Calculated properties

DFT-r2SCAN predicts that Ta$_{8}$Ir$_{8}$Sr$_{3}$Ba$_{12}$KO$_{48}$ (space group F$\bar{4}$3m, #216) has a volume of 13 Å³ per atom.

DFT-r2SCAN predicts that HfTi2Ru2Ir (space group P-3m1) has a computed band gap of 0.0 eV.

DFT-HSE06 gives LiMgCd3InO6 (space group C2) a computed least direct gap of 2.53 eV and a computed band gap with spin-orbit coupling of 2.30 eV.

DFT-r2SCAN gives the (40$\bar{1}$) facet of La$_{2}$BC (space group C2/m, #12) a work function of 2.7 eV.

BEEF-vdW, on RPBE's structures predicts that the (100) facet of ordered ScAs$_{0.5}$P$_{0.5}$ (space group I4$_{1}$/amd, #141) (slab: large) has an adsorption energy of O by BEEF-vdW of -0.09 eV.

r²SCAN+D4 gives W$_{3}$V$_{2}$O$_{14}$ (space group R$\bar{3}$m, #166) a computed band gap of 1.6 eV.

DFT-r2SCAN predicts that MnGe (manganese monogermanide) (space group P6$_{3}$/mmc, #194) has a net magnetic moment of 1.5 μB per atom. In experiments on MnGe (B20, P213), the saturation moment per atom is 0.95 μB (in a saturating field, 5 K, approximate; field-induced technical saturation above about 13 T, helimagnet, magnetization curves).

DFT-r2SCAN gives interstitial O in Sr13Nb4O23 (space group C2) a binding energy of one added O atom of 0.63 eV, a volume that one added O atom takes up of 1.3 Å³ and a change of the cell's net moment with one O atom added of 0.00 μB.

vdW-DF3-opt2 gives Zn$_{2}$P$_{2}$Se$_{6}$ (zinc phosphorus triselenide) (space group C2/m, #12) a density of 4.84 g/cm³ and an energy above competing phases of 17 meV/atom.

DFT-r2SCAN gives Er5Pd2Au (space group Pnma) a volume of 24 Å³ per atom.

DFT-r2SCAN gives the (010) surface of Sr2CaWO6 (space group P21/c) (remark: perhaps lowered by a distortion) a surface energy of 1.1 J/m².

DFT-r2SCAN predicts that a neutral N vacancy in RbB4CN3 (space group P-62m) (remark: unsure) has a change of the net moment by a vacancy of 0.00 μB.

DFT-r2SCAN predicts that Sn$_{2}$Fe$_{4}$B (space group I4/mcm, #140) has a largest atomic moment of 2.57 μB, a magnetisation of 1.18 T, a size of the spin polarisation at Fermi level of 51 % and a lead of parallel spins over the best other order of 8 meV per magnetic atom.

DFT-r2SCAN gives MgSrPI (space group P3m1, #156) a net magnetic moment of 0.0 μB per atom.

DFT-HSE06 gives In2SnSe (space group I-42d) a computed least direct gap of 0.13 eV and a computed band gap with spin-orbit coupling of 0.00 eV.

r²SCANh gives GdCuHg10Se4S8 (space group P1) a density of 7.31 g/cm³ and an energy above competing phases of 70 meV/atom.

DFT-PBEsol predicts that Ag2Cd2AlV3O12 (space group Cc) has a shear modulus of 25 GPa and a Young's modulus of 69 GPa.

DFT-r2SCAN gives NaBiS2 (space group Fd-3m) a formation energy of -0.9 eV per atom.

r²SCAN+rVV10 predicts that Zn$_{7}$CdRh$_{8}$Sb$_{8}$ (space group Fm$\bar{3}$m, #225) has a density of 8.77 g/cm³, an energy above competing phases of 68 meV/atom, a cohesive energy of 3.81 eV/atom and a states at Fermi level of 0.54 per eV per atom.

DFT-r2SCAN predicts that the (01$\bar{1}$3) facet of La$_{2}$O$_{4}$ (space group P3$_{1}$21, #152) has an ionization potential of 4.8 eV.

r²SCAN+rVV10, without spin-orbit coupling, averaged at 300 K, over all directions predicts that TbCsTeCl$_{2}$ (space group P4/mbm, #127) has a mean hole mass of 0.71 mₑ.

DFT-r2SCAN gives the (100) surface of Cs5Ge3 (space group P-4b2) a work function of 1.5 eV.

DFT-r2SCAN predicts that MgNi2 (space group Fd-3m) has a volume of 13 Å³ per atom. As measured, MgNi2 (P63/mmc) has a volume of 13.29 Å³/atom (diffraction).

DFT-r2SCAN predicts that the (010) facet of CuY$_{2}$LiSe$_{4}$ (space group Pmn2$_{1}$, #31) has a surface energy of 0.5 J/m².